Simulation summary

r2SCANh predicts that Zn2AsI [P3m1, trigonal] has a theoretical E_g^dir of 1.259 eV.
DFT (LDA) gives Ti2Ag [I4/mmm, tetragonal] (on the lattice of Zr2Ag) a lowest zone-centre optic mode frequency (negative when imaginary) of 72.99 cm-1.
PET-MAD-S 1.6 (machine-learned potential) gives Ti4W3IrSi8 [Pm, monoclinic] (+1% uniaxial strain along [010]) (remark: doubtful: it relaxed to a cell whose proportions differ from the given one's by over 8%) a volume of 14.3 Å^3/atom.
PBE+D3(BJ) gives ordered VS1.5Te0.5 [P3m1, trigonal] a crystal density of 4.973 g/cm³, a mean NN distance of 2.400 Å, a unit-cell edge length a of 3.228 Å, a c-axis lattice parameter of 12.05 Å and an average distance from the V site to its 6 nearest neighbors of 2.433 Å.
As measured, YPtSb (F-43m) has a band gap of 0.16 eV (high-temperature resistivity). DFT-HSE06 gives YPtSb [F-43m, cubic] a theoretical E_g^dir of 0.784 eV.
MACE-MPA-0 (machine-learned potential) predicts that CaTaO3 [Pm-3m] has a polycrystalline longitudinal elastic wave velocity v_l of 6.259 km s⁻¹, a transverse acoustic velocity v_T in polycrystalline form of 2.873 km s⁻¹ and an elastic-constant Debye temperature T_D of 410.0 K.
DFT-PBEsol gives FeCoPt [P3m1] a volume of 12.6 Å^3/atom.
DFT-r2SCAN gives an atomically thin sheet of Sn6MgZnO8 (+4% biaxial strain in its plane) (remark: doubtful) an electron affinity of 2.16 eV.
r2SCAN+rVV10 predicts that Sr2TiNbO6 [P4/mmm] (remark: doubtful: it includes the strain energy of another functional's geometry) has a formation energy from the elements of -3.32 eV per atom.
DFT-PBE gives Ga3Al3N5P [P3m1, trigonal] (+1% uniaxial strain along [1-100]) a volume of 12.5 Å^3/atom.
DFT-PBE predicts that LuInGaAlO6 [Cm] has a shortest Lu–neighbor distance in the first coordination shell of 2.202 Å and a distance from Lu to its farthest first-shell neighbor of 2.433 Å.
CHGNet 0.3.0 (machine-learned potential) predicts that ordered Hf0.5Ti0.5O2 [I-4m2, tetragonal] (+0.5% biaxial strain in the (110) plane) has a volume of 13.0 Å^3/atom.
DFT-PBE gives Be2Cd2Se3Te [Pmm2, orthorhombic] a lowest zone-centre optic mode frequency (negative when imaginary) of 42.49 cm-1.
PET-OMat-S (machine-learned potential) predicts that ordered Ta0.75Nb0.25C [Pm-3m, cubic] has a volume of 11.3 Å^3/atom.
LAK predicts that Ti2HfMoSi4 [Pmm2] has an average DOS within approximately ±0.2 eV of the Fermi level of 0.526 states/eV per atom.
DFT (LDA) predicts that InGaAl2P4 [P3m1, trigonal] has a lowest zone-centre optic mode frequency (negative when imaginary) of 53.34 cm-1.
DFT-PBEsol predicts that Co2AgCu [R3m, rhombohedral] (+2% biaxial strain in the (0001) plane) has a volume of 12.6 Å^3/atom.
DFT-PBEsol gives MnCuCd2 [P4/mmm, tetragonal] an average DOS within approximately ±0.2 eV of the Fermi level of 0.660 states/eV per atom, a spin polarisation of the electronic states near the Fermi level of -44.40 % and a largest atomic spin magnetic moment of 3.324 μ_B.
DFT-PBEsol predicts that Hf2SiN4 [Imma, orthorhombic] has a hole eff. mass (directional harmonic avg.) of 0.576 m_0.
SevenNet-0 (machine-learned potential) predicts that Zn2SnGeO6 [R3] (+3% biaxial strain in the (10-10) plane, other dimensions held) has a strain-induced change in total energy of 22.69 meV atom⁻¹ and an average in-plane stress (σ_xx + σ_yy)/2 (tensile > 0) of 10.43 GPa.
r2SCAN+D3(BJ) predicts that TaWS2Se2 [P3m1] has an average DOS within approximately ±0.2 eV of the Fermi level of 0.402 states/eV per atom.
DFT-HSE06 gives In6PAs5 [P3m1, trigonal] (+1.2% biaxial strain in the (0001) plane) a theoretical E_g^dir of 0.355 eV.
DFT (LDA) predicts that Hg2STe [P-4m2] (+1.5% uniaxial strain along [001], other dimensions held) has a strain-induced change in total energy of 1.533 meV atom⁻¹ and a uniaxial tensile stress (negative in compression) of 1.089 GPa.
Experiment gives CaAl2 (Fd-3m) a formation enthalpy of -100 kJ/mol. rSCAN predicts that CaAl2 [P6/mmm, hexagonal] (started as P6/mmm) (remark: doubtful: it includes the strain energy of another functional's geometry) has a formation energy from the elements of -0.31 eV per atom.
SCAN predicts that γ-TiAl [P4/mmm] (at 9 GPa) has an average DOS within approximately ±0.2 eV of the Fermi level of 0.749 states/eV per atom and a Fermi velocity averaged over the Fermi surface of 4.231 10⁵ m/s.
DFT-PBEsol gives rutile TaO2 [P42/mnm] (at 6 GPa) an average DOS within approximately ±0.2 eV of the Fermi level of 0.394 states/eV per atom.
DFT (LDA) gives Pt2NiCd [C2/m] a formation energy from the elements of -0.12 eV per atom.
DFT-PBE gives MgPdO2 [Pmna, orthorhombic] a compression modulus of 133 GPa.
DFT (LDA) gives Pb2ZrGeN4 [Cm, monoclinic] (-2% biaxial strain in the (100) plane) a CBM effective mass of 0.44 m_0.
DFT-PBE gives CaS [Fm-3m, cubic] (on the lattice of CaSe) an average high-frequency dielectric constant of 4.788, a directionally averaged long-wavelength refractive index of 2.188 and a double refraction (n_e − n_o) of 0.000.
DFT-PBE gives Ta6Mn16Si7 [R-3m, rhombohedral] a magnetic moment per atom of 0.13 μ_B/atom.
When NaGdO2 (I41/amd) is measured, the volume is 14.28 Å³/atom (diffraction). PET-OMat-S (machine-learned potential) gives NaGdO2 [I41/amd, tetragonal] a volume of 14.5 Å^3/atom.